First-principles data

Task: estimate the PET-OMAD-S (machine-learned potential) result for CaPdAg4 (F-43m) (remark: without LO-TO splitting).
Answer: highest zone-center phonon frequency 269 cm-1

Task: estimate the PET-OMat-S (machine-learned potential) result for CoPt3 (R-3m) (remark: without LO-TO splitting).
Answer: highest zone-center phonon frequency 251 cm-1

Q: What does MACE-MPA-0 (machine-learned potential) give for Ti2MoAu (Fm-3m) (remark: without LO-TO splitting)?
A: The highest zone-center phonon frequency is 239 cm-1.

Task: estimate the PBEsol result for AlB3Sb4 (R3m) (remark: without LO-TO splitting).
Answer: highest zone-center phonon frequency 589 cm-1

Task: estimate the PBEsol result for SiSnO4 (P21/c) (remark: without LO-TO splitting).
Answer: highest zone-center phonon frequency 819 cm-1

Task: estimate the MACE-MPA-0 (machine-learned potential) result for Mo2Ag2Cu (I4mm) (+1.6% uniaxial strain along [001]) (remark: without LO-TO splitting).
Answer: highest zone-center phonon frequency 188 cm-1

Task: estimate the PET-MAD-S 1.6+D3(BJ) (machine-learned potential) result for ScTaO4 (P21/c) (remark: without LO-TO splitting).
Answer: highest zone-center phonon frequency 839 cm-1

Q: What does PET-OMat-S (machine-learned potential) give for BaSrZnSb2 (Cmc21) (remark: without LO-TO splitting)?
A: The highest zone-center phonon frequency is 147 cm-1.

Task: estimate the r²SCAN+D3(BJ) result for Mg2Al2S2Se3 (P-3m1) (-3% uniaxial strain along [1-100]) (remark: without LO-TO splitting).
Answer: highest zone-center phonon frequency 587 cm-1

Q: What does LDA give for PbSe2 (P42/mnm) (remark: without LO-TO splitting)?
A: The highest zone-center phonon frequency is 164 cm-1.

Q: What does PET-MAD-S 1.6 (machine-learned potential) give for Ag2HgGeSe2Te2 (Fmm2) (+1.5% uniaxial strain along [100]) (remark: without LO-TO splitting)?
A: The highest zone-center phonon frequency is 234 cm-1.

Q: What does r2SCAN give for Pt2InGa (P4/mmm) (remark: without LO-TO splitting)?
A: The highest zone-center phonon frequency is 183 cm-1.

Q: What does PET-OMat-S (machine-learned potential) give for Cu2Al3 (P-3m1) (on the lattice of Ru2Al3) (remark: without LO-TO splitting)?
A: The highest zone-center phonon frequency is 311 cm-1.

Q: What does PBEsol give for Ca3Sc4O9 (R-3) (remark: without LO-TO splitting)?
A: The highest zone-center phonon frequency is 769 cm-1.

Task: estimate the PBEsol result for Mo3WN4 (P-6m2) (-1.6% uniaxial strain along [11-20]) (remark: without LO-TO splitting).
Answer: highest zone-center phonon frequency 608 cm-1

Q: What does PET-OMat-S (machine-learned potential) give for Ti2ZnSn (I-4m2) (remark: without LO-TO splitting)?
A: The highest zone-center phonon frequency is 263 cm-1.

Task: estimate the r2SCAN result for Ba4O3 (P-43m) (+2.4% biaxial strain in the (111) plane) (remark: without LO-TO splitting).
Answer: highest zone-center phonon frequency 322 cm-1

Task: estimate the PET-OMat-S (machine-learned potential) result for Mg2Mn5STe6 (R3m) (on the lattice of Mg2Zn5STe6) (remark: without LO-TO splitting).
Answer: highest zone-center phonon frequency 359 cm-1

Q: What does PET-OMAD-S (machine-learned potential) give for Mg2Sc6N (Fm-3m) (remark: without LO-TO splitting)?
A: The highest zone-center phonon frequency is 438 cm-1.

Task: estimate the HSE06 result for hexagonal PdTe (remark: without LO-TO splitting).
Answer: highest zone-center phonon frequency 180 cm-1

Q: What does PET-MAD-S 1.6 (machine-learned potential) give for MoPtAl2 (P4/mmm) (remark: doubtful: it relaxed to a cell whose proportions differ from the given one's by over 8%; without LO-TO splitting)?
A: The highest zone-center phonon frequency is 376 cm-1.

Q: What does r2SCAN give for Mg5ZnS2Se2Te2 (P1) (remark: without LO-TO splitting)?
A: The highest zone-center phonon frequency is 337 cm-1.

Task: estimate the HSE06 result for Al4As2PSb (I-4) (on the lattice of Ga4As2PSb) (remark: without LO-TO splitting).
Answer: highest zone-center phonon frequency 400 cm-1

Task: estimate the r²SCAN+D3(BJ) result for Rb2Cu2OSe (Amm2) (remark: without LO-TO splitting).
Answer: highest zone-center phonon frequency 606 cm-1

Task: estimate the r2SCAN result for In2Al2As3Sb (Pmm2) (remark: without LO-TO splitting).
Answer: highest zone-center phonon frequency 354 cm-1

Q: What does r2SCAN give for Nb5Ru (P4/mmm) (remark: without LO-TO splitting)?
A: The highest zone-center phonon frequency is 249 cm-1.

Task: estimate the r²SCAN+D3(BJ) result for B3 ZnO (remark: without LO-TO splitting).
Answer: highest zone-center phonon frequency 398 cm-1
When ZnO (P63mc) is measured, the highest zone-centre phonon is 552 cm⁻¹ (the silent B1 mode, at 10 K, by inelastic neutron scattering, on a single crystal).

Q: What does MACE-MPA-0 (machine-learned potential) give for VNi5 (P-62m) (remark: without LO-TO splitting)?
A: The highest zone-center phonon frequency is 281 cm-1.

Task: estimate the r²SCAN+D3(BJ) result for tetradymite-type Bi2Te2Se (+3% uniaxial strain along [1-100]) (remark: without LO-TO splitting).
Answer: highest zone-center phonon frequency 151 cm-1
In experiments on Bi2Te2Se (R-3m), the highest zone-centre phonon is 155 cm⁻¹ (at 10 K, by Raman scattering, on a single crystal).

Task: estimate the PET-OMat-S (machine-learned potential) result for CaGe2Te3 (Immm) (remark: without LO-TO splitting).
Answer: highest zone-center phonon frequency 200 cm-1

Q: What does HSE06 give for HgGaS2 (I4/mcm) (on the lattice of InGaS2) (remark: without LO-TO splitting)?
A: The highest zone-center phonon frequency is 354 cm-1.

Q: What does rVV10 give for TiSTe (P-3m1) (-4.5% biaxial strain in the (0001) plane) (remark: without LO-TO splitting)?
A: The highest zone-center phonon frequency is 379 cm-1.